A neutral Cd self-interstitial (Cd_i) in ordered CdS0.25Se0.75 in Pm (pure-element reservoirs, 32-atom supercell) was studied in mBEEF (remark: doubtful: it includes the strain energy of another functional's geometry), where its formation energy equals 2.36 eV.
the La2Y3(11-20) surface in R-3m (t_film = 3.6 Å) was studied in HSE12, where its computed energy gap equals 0.00 eV.
Within TASK, a freestanding sheet of MgS2C2O6F6 in R-3 (N = 2 layers) is found to have a VBM depth below vacuum of 8.57 eV.
Within PET-OMat-S (machine-learned potential), a neutral Rh monovacancy (VRh) (site 2 of 3) in Sr3Rh8B6 in Fmmm (pure-element reservoirs, 34-atom supercell) is found to have a formation energy of 2.57 eV.
Ga6PAs5 in R3 was studied in DFT (r2SCAN), where its computed largest eigenvalue gap in the neighborhood of the Fermi level equals 1.154 eV and its computed E_LUMO − E_HOMO equals 1.154 eV.
Within hybrid DFT (HSE06), the TaW4Mo5(101) surface in P4/mmm (t_film = 12.4 Å) is found to have an electron work function of 3.86 eV.
Within DFT (r2SCAN), As substituting for Al (next to 9 Al and 3 Mo) in MoAl5 in R-3c (1 in 40) is found to have a ΔE_sub of 1.25 eV.
Within vdW-DF-cx, Pd3Pt2Ag3 in Amm2 is found to have a density of states within about 0.4 eV of the Fermi energy of 0.828 states/eV per atom.
Within Hartree-Fock, a neutral Na self-interstitial (Na_i) in double perovskite Cs2NaSbCl6 (30-atom simulation cell) is found to have a total magnetization of the cell of 1 Bohr magnetons and a maximum site-projected spin moment of 0.421 Bohr magnetons.
Within HISS, a neutral Ga monovacancy (VGa) (site 5 of 6) in Ga6P5Sb in P3m1 (48-atom simulation cell) (remark: doubtful: the moment doesn't fit the electron count, so bands are partly filled on this k-mesh) is found to have a computed largest eigenvalue gap in the neighborhood of the Fermi level of 0.377 eV, a computed E_LUMO − E_HOMO of 0.000 eV, a total magnetization of the cell of 2 Bohr magnetons and a maximum site-projected spin moment of 0.354 Bohr magnetons.
Within hybrid DFT (HSE06), SrMg5Se5S in Cm is found to have a ρ of 4.090 g/cc, a mean distance to the closest neighbouring atom of 2.667 Å, a length of lattice vector a of 6.809 Å, a unit-cell edge length b of 11.82 Å, a unit cell dimension c of 6.795 Å and a conventional unit cell angle β of 109.2 °.
the α-Nb2C(010) surface in Pnma (t_film = 9.2 Å) was studied in r²SCAN+SOC, where its electron work function equals 3.30 eV.
Within SevenNet-l3i5 (machine-learned potential), the (100) surface of BaSr3Sb2O in I4mm (7.4 Å film) is found to have a specific surface energy of 0.51 J m-2.
the Sc4Co2Cu(0001) surface in R-3m (t_film = 21.1 Å) was studied in DFT (r2SCAN), where its electron work function equals 2.80 eV.
Within TM, the Mg3Au2In(110) surface in Pmc21 (t_film = 4.0 Å) (remark: doubtful) is found to have a density of states within about 0.2 eV of the Fermi energy of 0.497 states/eV per atom.
Within DFT (PBEsol), a W substitutional on Mn (WMn) in MnB2 in P6/mmm (1 of 8 replaced) (remark: not the ground state) is found to have a length of lattice vector a of 2.987 Å, a unit cell dimension c of 2.933 Å, an average bond length at the dopant site (12 nearest neighbors) of 2.304 Å and a relative change in mean atomic volume of 3.077 %.
Ba4In2O in I41/amd was studied in DFT (r2SCAN), where its computed energy gap equals 0.00 eV.
Within vdW-DF-cx, a neutral Ti monovacancy (VTi) (site 2 of 2) in NbTi2Mo2S10 in Cm (30-atom simulation cell) (remark: doubtful: the cell, or its vacuum, may be too small for this result) is found to have a density of states within about 0.4 eV of the Fermi energy of 0.459 states/eV per atom.
RbFeS2 in C2/m was studied in N12-SX, where its computed largest eigenvalue gap in the neighborhood of the Fermi level equals 2.100 eV, its computed E_LUMO − E_HOMO equals 2.100 eV and its maximum site-projected spin moment equals 3.052 Bohr magnetons. When RbFeS2 (C2/c) is measured, the ordered moment is 1.83 μB (for Fe, ordered moment quoted from Bronger and co-workers).
Ag3Al7 in C2/m was studied in DFT (PBEsol), where its average volume per atom equals 16.3 Å³ per atom.
Within hybrid DFT (HSE06), a C substitutional on N (CN) in La2NiN2 in I4/mmm (1 of 10 replaced) is found to have a ΔE_sub of 3.24 eV.
Mo substituting for Sb in Zr5Sb3S in P63/mcm (1 in 12) was studied in N12, where its density of states within about 0.4 eV of the Fermi energy equals 0.596 states/eV per atom.
A neutral Rh monovacancy (VRh) (site 1 of 2) in BaRh2Si9 in P-1 (pure-element reservoirs, 48-atom supercell) was studied in DFT (r2SCAN), where its formation energy equals 4.50 eV.
Within HSE06+D3, ordered Hf0.6Zr0.4Se2 in C2/m is found to have a mean interlayer d-spacing of 6.323 Å.
Within MACE-MPA-0 (machine-learned potential), a N substitutional on Se (NSe) in ordered Ga1.5Al0.5Se0.5Te2.5 in Cm (1 of 5 replaced) is found to have a ΔE_sub of 2.87 eV.
the CaMg2Cu2(100) surface in I4/mmm (t_film = 8.3 Å) was studied in r²SCAN+D3(BJ)-ATM, where its electron work function equals 3.58 eV.
YScAsTe in R3m was studied in hybrid DFT (HSE06), where its density of states within about 0.2 eV of the Fermi energy equals 0.450 states/eV per atom and its mean Fermi speed equals 4.285 10⁵ m/s.
A neutral H interstitial (H_i) in BaGa3Al4 in P4/mmm (pure-element reservoirs, 32-atom supercell) was studied in BEEF-vdW (remark: doubtful: it includes the strain energy of another functional's geometry), where its formation energy equals 0.66 eV.
A neutral W monovacancy (v_W) (next to 8 W) in VW3 in Fm-3m (W-rich limit, 32-atom supercell) was studied in DFT (r2SCAN), where its formation energy equals 4.57 eV.
Within hybrid DFT (HSE06), the ordered AlP0.5Sb0.5(110) surface in I-42d (t_film = 6.2 Å) is found to have a VBM depth below vacuum of 5.55 eV.
the ordered Mg0.5Cd0.25Zn0.25Se(100) surface in I-42m (t_film = 8.9 Å) was studied in DFT (PBEsol), where its specific surface energy equals 1.09 J m-2.
MgCd2ZnTe4 in Cm was studied in DFT (PBEsol), where its incompressibility equals 42 GPa.